| formula | space group | system | method | remark | result | experiment |
|---|---|---|---|---|---|---|
| Pb2ZrTiO6 | P4mm | -1.2% biaxial strain in the (001) plane | r²SCAN+rVV10 | - | energy relative to the unstrained cell 2.153 meV/atom; mean in-plane stress, positive in tension -2.035 GPa | - |
| TaW2NbSi5 | Cm | - | GGA-PBEsol | - | volume 14.7 Å³ per atom | - |
| Ti2ZrHf3N6 | Pm | -0.75% biaxial strain in the (001) plane | GGA-PBE | - | computed band gap 0.00 eV | - |
| cubic PbCsCl3 | Pm-3m | - | PET-MAD-S 1.6+D3(BJ) (machine-learned potential) | - | volume 35.9 Å³ per atom | volume 35.22 Å³/atom (diffraction) |
| Ba3GeO4 | Pm-3m | - | GGA-PBEsol | - | density 5.862 g/cm³; mean distance to the nearest neighbour 2.688 Å; lattice constant a 5.376 Å; mean distance from the O site to its 6 nearest neighbours 2.688 Å | - |
| NiAs2V2O8 | P21/c | - | PBE+U | - | volume 12.7 Å³ per atom | - |
| W | Im-3m | - | GGA-PBE | - | volume 16.2 Å³ per atom | volume 15.85 Å³/atom (298 K, diffraction) |
| Co3Rh | P-6m2 | - | GGA-PBEsol | - | net magnetic moment 1.42 μB per atom | - |
| CrYSi2O7 | Cmme | - | PBE+U | - | volume 10.8 Å³ per atom | - |
| 1T-HfS2 | - | - | HSE06@PBE | - | computed smallest direct gap 2.776 eV | - |
| anti-NiAs-type NbN | - | +0.8% uniaxial strain along [0001] | GGA-PBEsol | - | lowest optical phonon at the zone centre (negative if imaginary) 176.2 cm⁻¹ | - |
| ordered Hf0.25Ti0.75O2 | Cm | -1.2% biaxial strain in the (001) plane | GGA-PBEsol | - | hole mass (harmonic mean over directions) 2.961 m_e; energy relative to the unstrained cell 4.239 meV/atom; mean in-plane stress, positive in tension -4.302 GPa | - |
| InYN2 | P4/nmm | - | WC | doubtful: it includes the strain energy of another functional's geometry | formation energy -0.87 eV per atom | - |
| AuNaCl2 | P4/mmm | - | revPBE | doubtful | density of states within about 0.2 eV of the Fermi level 0.110 states/eV per atom | - |
| Ti2Se2STe | P3m1 | at 4 GPa | PBE+D3(BJ) | - | density of states at the Fermi level 0.643 states/eV per atom | - |
| cubic perovskite AlLaO3 | - | -1.5% uniaxial strain along [111] | PET-OMAD-S (machine-learned potential) | - | volume 10.8 Å³ per atom | unstrained AlLaO3 (Pm-3m): volume 11.11 Å³/atom (diffraction) |
| Ti3SrBa2O9 | Pmm2 | +2% uniaxial strain along [010] | PBE0 | - | computed band gap 3.98 eV | - |
| Sc2InLaO6 | R3 | - | RPBE | - | hole mass (harmonic mean over directions) 2.578 m_e | - |
| HfSiC2 | P3m1 | -3% biaxial strain in the (0001) plane | GGA-PBE | - | lattice constant a 3.215 Å; lattice constant c 16.95 Å; density 7.570 g/cm³; mean distance to the nearest neighbour 1.984 Å; shortest distance from Si to its first shell of neighbours 1.885 Å; longest distance from Si to its first shell of neighbours 1.953 Å | - |
| MgLiP | P4/nmm | - | GGA-PBE | without LO-TO splitting | highest zone-center phonon frequency 382 cm⁻¹ | - |
| W3MoSSe7 | P3m1 | +2% biaxial strain in the (0001) plane, other dimensions held | optB88-vdW | - | mean electron effective mass 0.47 electron masses | - |
| Ti3NbO8 | P2/m | +1% biaxial strain in the (010) plane | r²SCAN | - | energy relative to the unstrained cell 2.235 meV/atom; mean in-plane stress, positive in tension 3.818 GPa | - |
| V2CaAs2 | P-3m1 | +1.5% biaxial strain in the (0001) plane, other dimensions held | rSCAN | - | density of states within about 0.2 eV of the Fermi level 0.452 states/eV per atom | - |
| Zr4Mo5Fe3 | C2/m | -1% uniaxial strain along [010] | PET-OMat-S (machine-learned potential) | - | energy relative to the unstrained cell 0.752 meV/atom; uniaxial stress, positive in tension -1.427 GPa | - |
| ordered WSe1.5Te0.5 | - | 2D sheet, +3.2% biaxial strain in its plane | RPBE | doubtful | electron affinity 3.68 eV | - |
| ordered Mo0.5W0.5O3 | P4mm | -1.2% biaxial strain in the (110) plane | HSE06@PBE | doubtful: the cells may differ in a second way, such as a distortion that only some of them made, so their differences needn't come from the stated change | computed band gap 1.49 eV | - |
| MoZrCN | P-3m1 | - | GGA-PBEsol | - | lattice constant a 3.024 Å; lattice constant c 11.46 Å; density 7.801 g/cm³; mean distance to the nearest neighbour 2.219 Å; shortest distance from Zr to its first shell of neighbours 2.311 Å; longest distance from Zr to its first shell of neighbours 2.353 Å | - |
| Ti2Hf2CN3 | R-3m | - | PET-MAD-S 1.6 (machine-learned potential) | - | volume 10.8 Å³ per atom | - |
| La2MoFeSi2 | P-4m2 | - | SevenNet-0 (machine-learned potential) | - | lowest optical phonon at the zone centre (negative if imaginary) 75.16 cm⁻¹ | - |
| TaAlO4 | P2/c | - | GGA-PBEsol | - | computed band gap 3.62 eV | - |
| Ga2Cd3O6 | R3m | - | SevenNet-0 (machine-learned potential) | - | bulk modulus 117 GPa | - |
| SnPbO2S | P4/mmm | at 3 GPa | GGA-PBEsol | - | lattice constant a 4.048 Å; lattice constant c 4.985 Å; density 7.927 g/cm³; mean distance to the nearest neighbour 2.285 Å | - |